Simulation summary

Cd3SCl4 (P3m1) by hybrid DFT (HSE06) => calculated band gap 3.0 eV
Pb3CdI8 (R-3m) by hybrid DFT (HSE06) => calculated band gap 2.8 eV
BiScN2 (R-3m) by r2SCAN+rVV10 => calculated band gap 0.4 eV
CsIO2 (Amm2) by DD-r2SCANH with spin-orbit coupling => calculated band gap 2.9 eV
barium metaborate (C2/c) by DFT (r2SCAN) => calculated band gap 5.2 eV; vs measured: BaB2O4 (β, R3c): band gap 6.2 eV
RbNa(BH4)2 (R-3m), start: r²SCAN by GW (G₀W₀@r2SCAN) => calculated band gap 9.1 eV
rubidium trifluorocadmate (P63mc) by DFT (r2SCAN) => calculated band gap 4.7 eV
MgNbN2 (P63/mmc) by DFT (r2SCAN) => calculated band gap 0.0 eV
titanium(IV) oxide-II (Pbcn) by DD-r2SCANH => calculated band gap 4.3 eV; vs measured: TiO2 (Pbcn): band gap 3.18 eV (powder, nanostructure, valence-loss EELS and UV-VIS diffuse reflectance)
YInS2 (R-3m) by hybrid DFT (HSE06) => calculated band gap 1.5 eV
B2S3 (P63/m) by hybrid DFT (HSE06) => calculated band gap 2.9 eV; vs measured: B2S3 (phase not stated): band gap 3.7 eV
PtSe2 (Fd-3m) by hybrid DFT (HSE06) => calculated band gap 1.3 eV; vs measured: PtSe2 (1T, P-3m1): band gap 0.62 eV (film, bilayer, scanning tunneling spectroscopy)